{"formula": "ordered ZnS0.6Se0.4", "sg": "R3m", "xc": "PBEsol", "volume [Å³/atom]": 20}
{"formula": "Bi2PCl2I", "sg": "Pmn21", "xc": "LDA", "volume [Å³/atom]": 30}
{"formula": "Ta2Nb2MoWP6", "sg": "Amm2", "xc": "PBEsol", "volume [Å³/atom]": 15}
{"formula": "Ti9Se2", "sg": "Pbam", "xc": "PBEsol", "volume [Å³/atom]": 16}
{"formula": "SnSb2S2Te2", "sg": "R-3m", "xc": "PBEsol", "volume [Å³/atom]": 26}
{"formula": "hexagonal diamond Si", "sg": "P63/mmc", "xc": "r2SCAN", "volume [Å³/atom]": 20, "measured": "Si (Fd-3m): volume 20.02 Å³/atom (300 K, diffraction)"}
{"formula": "CoNiSi4", "sg": "P4/mmm", "xc": "PBE", "volume [Å³/atom]": 13}
{"formula": "CoCu2", "sg": "C2/m", "xc": "PBEsol", "volume [Å³/atom]": 11}
{"formula": "Hf3S4Se2", "sg": "Cm", "xc": "MACE-MPA-0+D3(BJ) (machine-learned potential)", "volume [Å³/atom]": 22}
{"formula": "Cs2KRbS6", "sg": "Cm", "xc": "PBEsol+D3", "volume [Å³/atom]": 29}
{"formula": "tetragonal SiS2", "sg": "I-42d", "xc": "PBEsol+D3", "remark": "doubtful: it relaxed to a cell whose proportions differ from the given one's by over 8%", "volume [Å³/atom]": 21, "measured": "volume 21.34 Å³/atom (diffraction)"}
{"formula": "InS", "sg": "Fm-3m", "xc": "LDA", "volume [Å³/atom]": 21, "measured": "InS (Pnnm): volume 23.29 Å³/atom (diffraction)"}